(001)-oriented Al4GeO8 surface in C2/m, 15.2 Å thick film by GGA-PBE → theoretical min. direct gap 1.898 eV
CsNiCl3-type CsCdBr3 by GGA-PBE → theoretical min. direct gap 2.877 eV; vs lab value: optical gap 4.1 eV (experimental value quoted from earlier work)
(11-20)-oriented SrCeO3 surface in P3m1, 3.8 Å thick film by HSE → theoretical min. direct gap 3.886 eV
As2Se3 in C2/m, sheet, 1 layer by GGA-PBE → theoretical min. direct gap 0.919 eV; vs lab value: bulk As2Se3 (phase not stated): smallest direct gap 2.2 eV (single crystal, optical absorption and photoconduction)
(11-20)-oriented Ti2NCl surface in P-6m2, 4.5 Å thick film by DFT-LDA (remark: doubtful: the gap is so narrow that the bands may be crossed or inverted) → theoretical min. direct gap 0.121 eV
InAlSb2 in P3m1, (11-20) surface, 4.5 Å film by r2SCAN+D4 → theoretical min. direct gap 1.671 eV
HfSnS2Se2 in Pm, isolated sheet, layer count 1 by HSE → theoretical min. direct gap 1.085 eV
GaTe in R3m by HSE06@PBE → theoretical min. direct gap 0.883 eV; vs lab value: GaTe (P63/mmc): smallest direct gap 1.45 eV (film, optical transmission)